crystal & symmetry & system & functional & remark & result & experimental value \\
\hline
Ge3H & - & sheet, with Cl for the outermost H & DFT (LDA) & - & ionization potential 5.94 eV & - \\
TaW$_3$S$_4$Se$_4$ & P3m1 & Al$_\text{W}$ defect (site 1 of 3), site fraction 1/9 & PBE+D3(BJ) & - & density of states within about 0.4 eV of the Fermi level 0.335 states/eV per atom & - \\
rutile TiO2 & P42/mnm & Zr substituting for Ti, 1 in 8 & PET-OMat-S (machine-learned potential) & - & substitution energy -0.99 eV & - \\
Pd$_2$GeSi (100) & Pmn2$_1$ & slab thickness = 3.5 Å & revPBE & - & density of states within about 0.2 eV of the Fermi level 0.468 states/eV per atom & - \\
Al$_2$PAs (11$\bar{2}$0) & R3m & slab thickness = 13.8 Å & revTPSS & doubtful: it includes the strain energy of another functional's geometry & surface energy 0.82 J/m² & - \\
SnGeSi & P$\bar{3}$m1 & B$_\text{Si}$ defect, site fraction 1/8 & PET-OMAD-S (machine-learned potential) & - & substitution energy 1.13 eV & - \\
Cd3MgZn2Te6 & P31m & - & SevenNet-l3i5 (machine-learned potential) & - & bulk modulus 37 GPa & - \\
galena (PbS) & - & (001) slab, slab thickness = 8.9 Å & DFT (PBEsol) & - & surface energy 0.31 J/m² & - \\
MgZn$_3$O$_4$ & P3m1 & neutral V$_\text{Zn}$ defect (site 2 of 3), 32-atom supercell, referenced to the pure elements & DFT (PBE) & - & formation energy 5.29 eV & - \\
rock salt ScN (110) & Fm$\bar{3}$m & slab thickness = 14.2 Å & DFT (PBEsol) & - & work function 3.22 eV & - \\
C15b CaMgNi$_4$ & - & In$_\text{Mg}$ defect, site fraction 1/4 & DFT (PBEsol) & - & lattice constant a 6.915 Å; mean distance from the doped site to its 16 nearest neighbours 2.897 Å; change in volume per atom 0.397 % & - \\
MoCoNiSi$_3$ (11$\bar{2}$0) & R3m & slab thickness = 3.8 Å & DFT (PBEsol) & - & work function 4.87 eV & - \\
Ta$_3$AlC$_2$ MAX phase & - & Zr$_\text{Ta}$ defect (3-fold site), 5.56% Zr doping & DFT (r2SCAN) & - & lattice constant a 3.105 Å; lattice constant c 19.20 Å; mean distance from the doped site to its 3 nearest neighbours 2.270 Å; change in volume per atom 0.902 % & - \\
LaGa$_2$ (11$\bar{2}$0) & P6/mmm & slab thickness = 10.7 Å & DFT (LDA) & doubtful: it includes the strain energy of another functional's geometry & surface energy 1.48 J/m² & - \\
WMoS$_3$Se & Cm & two-dimensional (2D) nanosheet, layer count 1 & PET-OMAD-S+D3(BJ) (machine-learned potential) & - & cleavage energy 0.89 J/m² & - \\
Mg5ZnO6 & Cmmm & (010) surface, 12.7 Å film & DFT (LDA) & - & ionization potential 4.62 eV & - \\
CoPt & Pmma & - & MEAM (force field) & - & volume 13.5 Å³ per atom & CoPt (P4/mmm): volume 13.34 Å³/atom (diffraction) \\
CoIrPdNi5Si8 & Pm & - & GFN1-xTB (tight binding) & - & volume 14.0 Å³ per atom & - \\
BiSbSeTe2 & Pm & sheet, 1 layer & PBE+D3 & doubtful: it includes the strain energy of another functional's geometry & formation energy -0.15 eV per atom & - \\
HfSnSe$_4$ & C2/m & two-dimensional (2D) nanosheet, layer count 1 & PBE+D3(BJ) & - & cleavage energy 0.38 J/m² & - \\
NbWS$_2$Se$_2$ & P3m1 & neutral V$_\text{S}$ defect (next to 3 W), calculated in a cell of 24 atoms & optB88-vdW & - & density of states within about 0.4 eV of the Fermi level 0.443 states/eV per atom & - \\
SiGe$_7$ & R3 & - & rVV10 & doubtful: it includes the strain energy of another functional's geometry & formation energy 0.16 eV per atom & - \\
InAs & - & thin film exposing the (10$\bar{1}$0) face, about 8 Å thick, with nitrogen in place of the outermost arsenic & DFT (PBE) & - & mean distance to the nearest neighbour 2.367 Å; height between the outermost atoms 3.391 Å; distance from a replaced site to the nearest atom of the rest of the film 2.257 Å & - \\
VZrTiN$_3$ & P3m1 & P$_\text{N}$ defect (next to 3 Ti and 3 V), site fraction 1/12 & DFT (PBEsol) & - & lattice constant a 3.094 Å; lattice constant c 7.479 Å; mean distance from the doped site to its 6 nearest neighbours 2.341 Å; change in volume per atom 5.033 % & - \\